[GW (G₀W₀@PBE)] InP, (110) biaxial strain, ε = +2%: calculated lowest direct band-gap energy E_dir = 0.945 eV [expt.: unstrained InP (F-43m): band gap 1.35 eV (300 K)]
[GW (G₀W₀@PBE)] antifluorite Be2C, +1.6% (001) biaxial strain, out-of-plane dimension fixed: calculated lowest direct band-gap energy E_dir = 4.965 eV
[HSE06@PBE] hexagonal La2O3 (P-3m1, no. 164), uniaxial [11-20] strain of +1%, laterally clamped: calculated lowest direct band-gap energy E_dir = 5.827 eV [expt.: La2O3 (C-form, Ia-3): optical gap 5.6 eV (film, onset of strong absorption, UV absorption edge)]
[PBE+D3(BJ)] Na2Te (Fm-3m, no. 225): calculated lowest direct band-gap energy E_dir = 2.284 eV
[HSE06@PBE] MgZnO2 (R-3m), +1.6% uniaxial strain along [1-100]: calculated lowest direct band-gap energy E_dir = 4.751 eV [expt.: MgZnO2 (alloy, P63mc): band gap 4.5 eV (film)]
[PBE0@PBE] GeSiC2 (R3m): calculated lowest direct band-gap energy E_dir = 3.526 eV
[r²SCAN+rVV10] GaAlN2 (P4/mmm, no. 123), +0.75% [110] uniaxial strain: calculated lowest direct band-gap energy E_dir = 2.742 eV
[WC] zinc-blende ZnS, at p = 6 GPa: calculated lowest direct band-gap energy E_dir = 2.352 eV [expt.: ZnS (zincblende, F-43m) at ambient pressure: band gap 3.54 eV (300 K, direct)]
[WC] zinc-blende BP (F-43m), -4.5% biaxial strain in the (111) plane, other dimensions held: calculated lowest direct band-gap energy E_dir = 2.761 eV [expt.: BP (F-43m): smallest direct gap 4.25 eV (film, photo- and electroreflectance)]
[HSE06@PBE] diamond (C), at p = 15 GPa: calculated lowest direct band-gap energy E_dir = 7.052 eV [expt.: C (Fd-3m) at ambient pressure: smallest direct gap 7.3 eV (ultraviolet reflectance with Kramers-Kronig analysis)]
[HSE06] ZnO: calculated lowest direct band-gap energy E_dir = 2.498 eV [expt.: band gap 3.37 eV (wurtzite)]
[mBJ] antifluorite Li2O, +2% (001) biaxial strain, out-of-plane dimension fixed: calculated lowest direct band-gap energy E_dir = 7.149 eV
[PBE0] cubic BAs, at p = 16 GPa: calculated lowest direct band-gap energy E_dir = 5.012 eV [expt.: BAs (F-43m) at ambient pressure: smallest direct gap 4.12 eV (298 K, ellipsometry)]
[PBE+D3(BJ)] perovskite KZnF3, at p = 3 GPa: calculated lowest direct band-gap energy E_dir = 5.779 eV
[HSE06@PBE] beta-NaN3, at p = 6 GPa: calculated lowest direct band-gap energy E_dir = 5.551 eV
[PBE] rock-salt LiBr: calculated lowest direct band-gap energy E_dir = 4.932 eV [expt.: band gap 7.6 eV (rock salt, mostly low-temperature values)]
[MS2] wurtzite CdS (P63mc, no. 186), (0001) biaxial strain, ε = +1.5%: calculated lowest direct band-gap energy E_dir = 1.484 eV [expt.: unstrained CdS (hexagonal, P63mc): band gap 2.42 eV]
[PBE] YAlN2 (P3m1, no. 156), at p = 1.5 GPa: calculated lowest direct band-gap energy E_dir = 2.502 eV
[GLLB-SC] AlBAs2 (P3m1): calculated lowest direct band-gap energy E_dir = 0.660 eV
[PBE+D3(BJ)] MgO, at p = 12 GPa: calculated lowest direct band-gap energy E_dir = 5.460 eV [expt.: MgO (rock-salt, Fm-3m) at ambient pressure: band gap 8.0 eV (approximate value)]
[HSE06@PBE] Ga3AlP4 (P-4m2): calculated lowest direct band-gap energy E_dir = 2.280 eV
[HSE06] LiCaF3 (Pm-3m, no. 221): calculated lowest direct band-gap energy E_dir = 9.496 eV
[GW (G₀W₀@PBEsol)] zinc-blende CdTe (F-43m), +1% biaxial strain in the (001) plane: calculated lowest direct band-gap energy E_dir = 1.252 eV [expt.: unstrained CdTe (F-43m): band gap 1.44 eV (298 K)]
[LDA] ZnInAlO4 (R3m, no. 160): calculated lowest direct band-gap energy E_dir = 1.860 eV